| compound | symmetry | case | lab value | method | remark | result |
|---|---|---|---|---|---|---|
| BaSm5Al3Si9ON20 | P1 | - | - | DFT (r2SCAN) | - | electronic part of the relative permittivity at the r²SCAN level 4.93 |
| low-temperature tetragonal NiLa₂O₄ | - | - | NiLa2O4 (Cmce): optical gap 4.0 eV (for charge-transfer excitations, at an unstated temperature) | DFT (r2SCAN) | - | calculated bandgap 1.79 eV |
| C49 HfSi₂ (0 2 1) surface | Cmcm | - | - | DFT (r2SCAN) | - | surface energy 1.40 J/m2 |
| LaP₇ | P2₁/c | point defect Ca_{La} | - | the study of a defect (r2SCAN, against HSE06's band edges) | - | ΔH_f of the defect at E_F = E_VBM + E_g/2 in its most favorable growth limit 0.68 eV |
| Sc₅SbTe₄ | I4/m | face: (0 0 1) | - | r2SCAN+rVV10 | - | γ_(001) for the most stable termination 0.56 J/m2 |
| V₂Ti₂C₃ | C2/m | - | - | DFT (PBEsol) | - | magnetic moment per atom 0.00 μB/atom |
| Cd₂GeS₄ | I-42m | - | - | DFT (r2SCAN) | - | formation energy from the elements -0.64 eV atom⁻¹ |
| MgTiPt2 | P4/mmm | (110) surface | - | DFT (r2SCAN) | - | work function 4.38 eV |
| VNiTe₂ | P-3m1 | - | - | DFT (r2SCAN) | - | B_0 62 GPa |
| PdNiSi₂ | P2₁/m | dilute Hg dopant | - | DFT (r2SCAN) | - | enthalpy of dissolution per Hg atom 1.27 eV; Hg solution enthalpy at saturation 1.27 eV; misfit volume of Hg 8.7 Å^3 |
| Al₃Rh₄Li | Im-3m | - | - | DFT (r2SCAN) | - | formation energy from the elements -0.98 eV atom⁻¹ |
| Pt₃Ru₂ (1 0 5) surface | I4/mmm | slab: large | - | DFT (r2SCAN) | - | ΔE_H* (r2SCAN) -0.71 eV; ΔE_S* (r2SCAN) -2.66 eV; difference in adsorption energies (H minus S) at the r²SCAN level 1.95 eV |
| HoSc(BO3)2 | R-3 | - | - | a search for surface states (r2SCAN) | may differ on a face or cut of like energy; 4f levels left out | calculated intrusion of empty surface bands into the bulk gap 0.00 eV; calculated in-gap extent of occupied surface states above the bulk VBM 0.52 eV; calculated part of the energy gap E_g taken up by surface states 0.52 eV |
| La6Rh3Au | P21/m | - | - | DFT (r2SCAN) | - | magnetic moment per atom 0.00 μB/atom |
| Al₆Ta₁₈C₁₃ | P-62m | no spin | - | DFT (r2SCAN) | - | formation energy from the elements -0.60 eV atom⁻¹ |
| alpha-Zr | P63/mmc | (11-23) surface | Zr (P63/mmc): work function 4.05 eV (thermionic) | DFT (r2SCAN) | - | work function 3.29 eV |